Computed values

DFT-r2SCAN run on V6FeAl (Pm-3) finished: principal component of the electric field gradient at the vanadium site = 4.21 ×10²¹ V/m², η of the EFG at V = 0.51, absolute value of the nuclear quadrupole coupling constant of vanadium = 5.30 MHz, max. NQR freq. (V) = 1.10 MHz, principal component of the electric field gradient at the iron site = 0.00 ×10²¹ V/m², principal component of the electric field gradient at the aluminum site = 0.00 ×10²¹ V/m²
r2SCAN+rVV10 run on CsTl2ScCl6 (R-3) finished: volume per atom = 32.6 Å^3/atom
DFT-r2SCAN run on ScNi4Sn (F-43m) finished: volume per atom = 13.3 Å^3/atom [lab value: volume = 13.67 Å³/atom (diffraction)]
DFT-r2SCAN run on Ni4Pt2Ge (P1) finished: nearest-neighbour Ni–Ge distance = 2.40 angstrom, minimum Ni–Ni interatomic distance = 2.46 angstrom, nearest-neighbour Ni–Pt distance = 2.50 angstrom, nearest-neighbour Pt–Ge distance = 2.52 angstrom
DFT-r2SCAN run on Ti6CS2 (C2/m) finished: volume per atom = 13.8 Å^3/atom
DFT-r2SCAN run on YCuSi (P6_3/mmc) finished: volume per atom = 18.6 Å^3/atom [lab value: volume = 18.49 Å³/atom (diffraction)]
DFT-r2SCAN run on Ti3Ni2Al (Pmc2_1) finished: Ti 3d projected DOS at the Fermi level (states/eV per Ti atom) = 0.82, Ni 3d projected DOS at the Fermi level (states/eV per Ni atom) = 0.26, Al 3p projected DOS at the Fermi level (states/eV per Al atom) = 0.16
DFT-r2SCAN run on LaAgIn (Imm2) finished: unscreened intraband plasma energy = 2.37 eV, lowest of the three principal unscreened plasma energies = 2.22 eV, energy of the lowest-lying plasmon = 11.39 eV, quasi-static Q_LSPR (−ε1/ε2) at 633 nm = 0.17, solar energy absorption of an opaque layer = 44 %, luminous transmittance of a 10 nm thick film = 27 %
r2SCAN+rVV10 run on La2SnBi4 (I4/mmm) finished: 450 nm reflectance = 56 %, 550 nm reflectance = 55 %, 633 nm reflectance = 56 %, 650 nm reflectance = 56 %
DFT-r2SCAN run on Hf2Mn3Al (R-3m) finished: volume per atom = 16.3 Å^3/atom
r2SCAN+rVV10 run on C3H9Cl3GaOP (Cc) finished: 4s orbital population per Ga atom (occupied states) = 0.8, occupied Ga 4s band center relative to the valence band maximum = -7.42 eV, 4p orbital population per Ga atom (occupied states) = 0.9, occupied Ga 4p band center relative to the valence band maximum = -2.40 eV, 1s orbital population per H atom (occupied states) = 0.7, occupied H 1s band center relative to the valence band maximum = -4.72 eV
DFT-r2SCAN run on Cr2Zn9Ga3 (P-3m1) finished: principal component of the electric field gradient at the chromium site = -0.24 ×10²¹ V/m², η of the EFG at Cr = 0.00, absolute value of the nuclear quadrupole coupling constant of chromium = 0.887 MHz, max. NQR freq. (Cr) = 0.443 MHz, principal component of the electric field gradient at the gallium site = -9.57 ×10²¹ V/m², η of the EFG at Ga = 0.26
DFT-r2SCAN run on HfSbS (C2/m) finished: density of states at the Fermi level = 0.30 per eV per atom
r2SCAN+rVV10 run on C15H11IO4 (P-1) finished: energy above the convex hull = 268 meV per atom, crystal binding energy relative to isolated atoms = 5.16 eV/atom, density ρ = 1.93 g cm⁻³, ΔEf with SOC = -0.183 eV/atom
DFT-HSE06 run on Nb2PtTe6 (C2/m) finished: theoretical VBM–CBM gap = 0.00 eV
DFT-HSE06 run on Al3Sn(BO3)4 (R32) finished: theoretical minimum direct band gap = 1.08 eV, theoretical band gap with SOC = 1.06 eV
DFT-r2SCAN run on MoZn7 (Fm-3m) finished: 450 nm reflectance = 57 %, 550 nm reflectance = 49 %, 633 nm reflectance = 45 %, 650 nm reflectance = 45 %
DFT-r2SCAN run on Zr3PdAu2Al3 (P-62m) finished: real dielectric function ε1(633 nm) = 3.3, imaginary dielectric function ε2(633 nm) = 21
DFT-r2SCAN run on CaAuZn3 (I4mm) finished: single-crystal elastic constant C11 = 77.2 GPa, single-crystal elastic constant C12 = 60.3 GPa, single-crystal elastic constant C13 = 66.2 GPa, single-crystal elastic constant C33 = 109 GPa, single-crystal elastic constant C44 = 25.8 GPa, single-crystal elastic constant C66 = 25.2 GPa
DFT-r2SCAN run on Ba2BiScTi2O9 (Cmmm) finished: conduction-band density-of-states effective mass = 2.6 m0, effective density of states in the conduction band at 300 K = 1.1e+20 cm⁻³, energy of the next conduction band above the lowest one = 0.18 eV, hole mass = 2.0 m0, valence-band density-of-states effective mass = 5.8 m0, effective DOS Nv (T = 300 K) = 3.5e+20 cm⁻³
DFT-r2SCAN run on LaPtSn3 (P2_1/m) finished: width of the hyperbolic region = 0.00 eV, mean ε2 over 800–2500 nm (interband only, no Drude term) = 34
DFT-r2SCAN run on YZr2B6 (P6/mmm) finished: imaginary part of the interband dielectric function at 3 eV = 14, imaginary part of the interband dielectric function at 5 eV = 9.1
r2SCAN+rVV10 run on RbCaBiBr6 (P312) finished: occupied Br 4p band center relative to the valence band maximum = -1.20 eV
DFT-r2SCAN run on TiTa2Ru (I4/mmm) finished: plasma energy ħω_p = 5.03 eV, root mean square (RMS) electron velocity on the Fermi surface = 5.04 ×10⁵ m/s, ρλ = 10.5 ×10⁻¹⁶ Ω m², ħω_p,min = 3.12 eV, Drude plasma energy (maximum over directions) = 5.75 eV, best-axis ρλ = 8.12 ×10⁻¹⁶ Ω m²
r2SCAN shifted to the HSE06 gap run on Na2MnRh2Se6 (C2/m) finished: n (λ = 589 nm, E nearly ⊥ ab) = 3.01, index of refraction at 23° to the b-axis for a wavelength of 589 nm = 3.65, index of refraction at 23° to the a-axis for a wavelength of 589 nm = 4.08
DFT-r2SCAN run on NiPd5Te (P4/mmm) finished: formation enthalpy = -0.13 eV/atom
DFT-r2SCAN run on LaIr2Ge2 (I4/mmm) finished: average Bader volume of La = 20.7 Å³, average Bader volume of Ir = 20.6 Å³, average Bader volume of Ge = 15.8 Å³
DFT-r2SCAN run on GdCoB4 (Pbam) finished: 2p orbital population per B atom (occupied states) = 2.5, occupied B 2p band centre relative to EF = -4.43 eV
DFT-r2SCAN run on Ca3Rh4Sn13 (Pm-3n) (remark: metallic, and in good metals electrons carry most of the heat) finished: Pugh's ratio B/G = 2.72, longitudinal elastic wave velocity (vl) = 4.00 km s⁻¹, sound velocity vT (shear mode) = 1.99 km s⁻¹, average acoustic velocity = 2.23 km s⁻¹, ΘD = 233 K, lower limit of lattice thermal conductivity = 0.55 W/m-K [lab value: Debye temperature = 213 K (polycrystal, calorimetric, T³ term of low-temperature specific heat)]
DFT-r2SCAN run on Fe2CoRh9 (P4/mmm) finished: 3d orbital population per Fe atom (occupied states) = 6.4, occupied Fe 3d band centre relative to EF = -3.63 eV, 3d orbital population per Co atom (occupied states) = 7.5, occupied Co 3d band centre relative to EF = -3.12 eV, 4d orbital population per Rh atom (occupied states) = 8.2, occupied Rh 4d band centre relative to EF = -2.89 eV
DFT-r2SCAN run on HfAgIn2 (P4/mmm) finished: ρλ product along the least favorable axis = 14.4 ×10⁻¹⁶ Ω m²
DFT-r2SCAN run on V4MoRu3 (Pmmm), 99Ru Mössbauer spectrum finished: average isomer shift relative to Ru metal = 0.09 mm/s